orthorhombic BiCa2KO5 (space group Immm, no. 71); PBEsol; energy of formation -2.01 eV/atom
orthorhombic Co3MoW2 (space group Pmm2, no. 25); PBEsol; energy of formation 0.12 eV/atom
monoclinic LaHO2 (space group P2_1/m, no. 11); HSE06; energy of formation -2.73 eV/atom
monoclinic Nb2As3 (space group C2/m, no. 12); PBEsol; energy of formation -0.48 eV/atom
cubic PbSr3O4 (space group Pm-3m, no. 221); r2SCAN; energy of formation -2.52 eV/atom
tetragonal ordered Cd0.5Zn0.5S (space group I-42d, no. 122); HSE06; energy of formation -0.84 eV/atom
rhombohedral ordered Cd0.8Zn0.2S0.2Te0.8 (space group R3m, no. 160); PET-OMAD-S (machine-learned potential); energy of formation -0.40 eV/atom
Zr5Fe4Co (space group P4/mmm); HSE06 (remark: doubtful: it includes the strain energy of another functional's geometry); energy of formation 0.03 eV/atom
orthorhombic Ta6C5N (space group Amm2, no. 38); PET-MAD-S 1.6 (machine-learned potential); energy of formation -0.49 eV/atom
tetragonal Bi4CuAu5 (space group I4, no. 79); HSE06 (remark: doubtful: it includes the strain energy of another functional's geometry); energy of formation 0.02 eV/atom
orthorhombic VNbO5 (space group Pmn2_1, no. 31); LDA (remark: doubtful: it includes the strain energy of another functional's geometry); energy of formation -2.79 eV/atom
monoclinic TaHf3S2Se6 (space group P2/m, no. 10), two-dimensional crystal, 1 layer; HSE06+D3(BJ) (remark: doubtful: it includes the strain energy of another functional's geometry); energy of formation -1.26 eV/atom
rhombohedral ZnHf2C (space group R-3m, no. 166); MS-B86bl (remark: doubtful: it includes the strain energy of another functional's geometry); energy of formation -0.61 eV/atom
orthorhombic SnHgAg2S2Se2 (space group Fmm2, no. 42); PBEsol; energy of formation -0.22 eV/atom
tetragonal Pt12CuMnTa2 (space group I4/mmm, no. 139); SevenNet-0 (machine-learned potential); energy of formation -0.49 eV/atom
trigonal BiInCsH (space group P3m1, no. 156); AM05; energy of formation -0.33 eV/atom
triclinic HgCd3BeS5 (space group P1, no. 1); r2SCAN; energy of formation -0.74 eV/atom
rhombohedral SnCdRb2Cl6 (space group R-3, no. 148); LDA (remark: doubtful: it includes the strain energy of another functional's geometry); energy of formation -1.59 eV/atom
TiNb3Ga2 (space group Cmmm); vdW-DF2 (remark: doubtful: it includes the strain energy of another functional's geometry); energy of formation -0.06 eV/atom
Ge2SbS3 (space group P21/m); rVV10; energy of formation -0.27 eV/atom
tetragonal AlNi2Ti2 (space group P4/mbm, no. 127); SevenNet-l3i5 (machine-learned potential); energy of formation -0.60 eV/atom
orthorhombic Au7PtTi (space group Imm2, no. 44); SevenNet-0 (machine-learned potential) (remark: doubtful: it relaxed to a cell whose proportions differ from the given one's by over 8%); energy of formation -0.21 eV/atom
orthorhombic Al4NiPt2Cu (space group Pmmm, no. 47); PBEsol; energy of formation -0.70 eV/atom
monoclinic VHf2S4Te2 (space group C2/m, no. 12); r²SCAN+D3(BJ); energy of formation -1.28 eV/atom
Mg2Cd2HgSeTe4 (space group Cm); MS1; energy of formation -0.63 eV/atom
monoclinic AuIrFe16 (space group C2/m, no. 12); PBEsol; energy of formation 0.06 eV/atom
rhombohedral MgCaP2Se6 (space group R3, no. 146); SCAN (remark: doubtful: it includes the strain energy of another functional's geometry); energy of formation -0.85 eV/atom
tetragonal AuNi2MgN (space group P4/mmm, no. 123); r2SCAN; energy of formation -0.25 eV/atom
rhombohedral AgYSSe (space group R-3m, no. 166); r²SCAN+D3(BJ); energy of formation -1.51 eV/atom
In2Ga3AsSb4 (space group Imm2); r2SCAN; energy of formation -0.24 eV/atom
monoclinic PtSn2NbSe8 (space group P2/m, no. 10); SCAN+rVV10; energy of formation -0.46 eV/atom
β-TiBa2O4; MACE-MPA-0 (machine-learned potential); energy of formation -3.15 eV/atom; vs experimental value: formation enthalpy = -2243 kJ/mol